CoAg (P-6m2), spins ferromagnetic
functional: DFT (PBE)
volume: 14.7 Å³/atom

Al1 As1 Ga1 Sb1 (R3m), (0001) in-plane biaxial strain of +1.5%
functional: DFT (PBEsol)
volume: 26.3 Å³/atom

Ga3 In5 S3 Se5 (Pm)
functional: r²SCAN+D3(BJ)
volume: 26.5 Å³/atom

C4 Mo1 Ti2 W1 (C2/m), (001) in-plane biaxial strain of +3%
functional: r2SCAN meta-GGA
volume: 10.7 Å³/atom

Re1 S3 Ta1 Te1 (P3m1)
functional: PBE+D3(BJ)
volume: 19.7 Å³/atom

Ga1 In1 O6 Sc2 (R3)
functional: vdW-DF-cx
volume: 11.6 Å³/atom

Al3 O6 Sc1 (R$\bar{3}$)
functional: SevenNet-l3i5 (machine-learned potential)
volume: 10.1 Å³/atom

CsCl-type RbCl
functional: MACE-MPA-0 (machine-learned potential)
volume: 31.7 Å³/atom
measured: RbCl (Fm-3m): volume 35.60 Å³/atom (diffraction)